Calculated properties

When CsFeAlH6 (C2/m) is calculated with r2SCAN+rVV10, the net spin moment is 0.00 μB/atom.
We ran the Bethe-Salpeter equation (on r2SCAN's bands) on LiY6Al3Se14 (P3) and found that its BSE-calculated electron–hole binding energy of the lowest-lying spin-singlet exciton is 0.170 eV and its energy of the first non-dark singlet exciton relative to the lowest singlet is 0.000 meV.
We ran r2SCAN on Ca3Al2C2O2(10-17) surface (R-3m) and found that its γ_surf is 1.06 J/m².
We ran r2SCAN on Sc4ZrAu5(30-1) surface (C2/m) and found that its γ_surf is 1.27 J/m².
We ran r2SCAN+rVV10 on Cs3AlBi2(010) surface (P2_1/c) (remark: perhaps lowered by a distortion) and found that its γ_surf is 0.28 J/m².
We ran r2SCAN on Pt5SiSb (P4/mmm) and found that its energy width of the hyperbolic regime is 0.00 eV, its C* (CIE L*C*h) is 1, its L* value is 81, its CIELAB red–green component is 0.00, its b* (yellowness/blueness) is -1 and its lowest principal plasma energy is 3.39 eV.
When AgAuGa2Te4 (I-4) is calculated with HSE06+D3, the ΔEf is -0.27 eV atom⁻¹.
When BaNb2O6 (Cm) is calculated with r2SCAN, the calculated E_gap is 2.20 eV. When BaNb2O6 (C2221) is measured, the band gap is 3.77 eV (powder, diffuse reflectance).